First-principles data

Crystal  Space group  System  Theory  Theoretical bandgap [eV]  experiment
Ge5Si3  Pm  +1.2% biaxial strain parallel to (001)  DFT-HSE06  0.68  -
BaSrPd2Ga2Sn4  Amm2  -  DFT-r2SCAN  0.00  -
zircon-type ScVO4  I41/amd  at 4 GPa  HISS  5.09  ScVO4 (I41/amd) at ambient pressure: optical gap = 3.49 eV (77 K, lowest band of the luminescence excitation spectrum)
CsRhF6  R-3  -  DFT-HSE06  1.99  -
TaNi3  P63/mmc  -  DFT-HSE06  0.00  -
LiInCu4  F-43m  -  DFT (LDA)  0.00  -
1T-HfSe2  P-3m1  -  r2SCAN0  2.09  band gap = 1.0 eV (295 K, scanning tunnelling spectroscopy)
Nb4GaSi  I422  lattice fixed to that of Zr4GaSi  DFT-HSE06  0.00  -
Li2YSbTe2Se2  P2/m  -  DFT-HSE06  1.09  -
RhSn  P63/mmc  -  HISS  0.00  -
Ga4NP2As  Cm  +1.2% biaxial strain parallel to (001)  DFT-HSE06  0.48  -
Sc2TeS  P63/mmc  -2.4% biaxial strain in the (0001) plane  OFR2  0.00  -
Ag2CdSnTe3Se  Cm  -  DFT-HSE06  0.53  -
Al6N5As  P31m  -  r2SCAN0  5.04  -
TaRh  P21/m  -  SG4  0.00  TaRh (phase not stated): band gap = 0 eV (a metal, no gap)
SnGeSeTe  R3m  at 0.5 GPa  DFT-HSE06  0.63  -